Calculated properties

formula	space group	case	method	remark	result	measured
K2Au2ZrTe4	C222, orthorhombic	-	PBEsol	-	conduction-band effective mass 0.29 mₑ	-
Ti5Te4	I4/m, tetragonal	(110) surface plane, 7.1 Å film	HISS	doubtful: it includes the strain energy of another functional's geometry	specific surface energy 0.33 J/m^2	-
Na4InRh3Se8	R-3m, rhombohedral	-	rev-vdW-DF2	-	harmonic mean of the directional hole effective masses 0.679 mₑ	-
Zn4In4PO9	R3m	middle pair	mBEEF	doubtful: it includes the strain energy of another functional's geometry	E_int of the pair (< 0 for attraction) 2.050 eV	-
MgYCu2	Fm-3m	-	PET-OMat-S (machine-learned potential)	-	formation energy -0.20 eV/atom	-
Cd2HgS3	P63mc	neutral Cd vacancy (site 2 of 2), 36-atom cell	r²SCAN+D3(BJ)	doubtful: the moment doesn't fit the electron count, so bands are partly filled on this k-mesh	total spin moment per cell 1.043 μ_B; largest on-site spin moment 0.178 μ_B	-
NpCu2Ge2	I4/mmm, tetragonal	silver substituting for copper, 1 in 10	SevenNet-0 (machine-learned potential)	-	substitutional energy 0.23 eV	-
Ti3AgCu4	Pmm2	neutral Cu-on-Ag antisite, 32-atom cell, from the pure elements	PBEsol	-	energy of formation -0.28 eV	-
Ag2TeS	Cmc21	neutral Ag vacancy (next to 3 Ag, 1 S and 2 Te), 32-atom cell, from the pure elements	LDA	doubtful: it includes the strain energy of another functional's geometry	energy of formation 0.22 eV	-
LiSi2As3	Imm2	-	r2SCAN	-	Hill-averaged shear modulus G_H 31.59 GPa; Young's modulus E in the Hill approximation 80.05 GPa; Hill-averaged Poisson ratio 0.267; polycrystalline longitudinal sound velocity 5.180 km s⁻¹; speed of sound (shear waves, polycrystal) 2.920 km s⁻¹; elastic Debye temperature θ_D 347.8 K	-
NiAs-type MoN	P63/mmc	-	PBEsol	-	volume per atom 9.8 Å3/atom	MoN (P63mc): volume = 10.01 Å³/atom (diffraction)
Cd4HgS4Se	Imm2, orthorhombic	(010) surface plane, 8.3 Å film	r²SCAN+SOC	doubtful: it includes the strain energy of another functional's geometry	specific surface energy 0.38 J/m^2	-